Computed values

Pb2BiTaO6 in #25 | DFT (PBEsol) | m_h* (harmonic average over directions) 1.271 m₀
GeSiO4 in #65 | DFT-LDA | average volume per atom 8 Å^3/atom
Mn6AgCu2O12 in P-3 | r2SCAN meta-GGA | max. atomic spin moment m_s 3.620 μB
SnMgO2, sheet, +3% uniaxial strain along a shortest lattice vector | DFT (PBE) (remark: doubtful) | ionisation energy 3.7 eV
rock-salt carborundum | r2SCAN meta-GGA | density of states N(E) averaged over approximately E_F ± 0.2 eV 0.141 states/eV per atom
geikielite (magnesium titanium trioxide) in #148, at 3 GPa | rigid-ion Morse (force field) | average volume per atom 10 Å^3/atom; vs observed: MgTiO3 (R-3) at ambient pressure: volume 10.26 Å³/atom (diffraction)
Ta3NbC4 in #12, +0.8% uniaxial strain along [010] | WC | density of states N(E) averaged over approximately E_F ± 0.2 eV 0.341 states/eV per atom
Hf4TiN5 in #139, +0.5% biaxial strain in the (001) plane | r2SCAN meta-GGA | average volume per atom 11 Å^3/atom
WTi2ReS8 in #187, +1.6% biaxial strain in the (0001) plane, other dimensions held | DFT (PBE) (remark: doubtful: the average over energy may be far from the value at the Fermi level itself, and can even change the other way) | density of states N(E) averaged over approximately E_F ± 0.4 eV 0.364 states/eV per atom
Pd2Ni6Ge7Si in Pm, -0.5% biaxial strain in the (001) plane | r2SCAN meta-GGA | lattice parameter a 5.411 Å | b-axis length 3.431 Å | unit-cell parameter c 11.87 Å | density 8.302 g/cm³ | avg. NN distance r_NN 2.348 Å | shortest center-to-vertex distance in the Ni coordination polyhedron 2.231 Å
simple cubic elemental antimony, at 1.5 GPa | DFT (PBE) | density of states N(E) averaged over approximately E_F ± 0.2 eV 0.487 states/eV per atom | average electron speed at the Fermi level 15.78 10⁵ m/s
TaRu in #166 | DFT (PBEsol) | average volume per atom 16 Å^3/atom; vs observed: TaRu (P4/mmm): volume 15.37 Å³/atom (diffraction)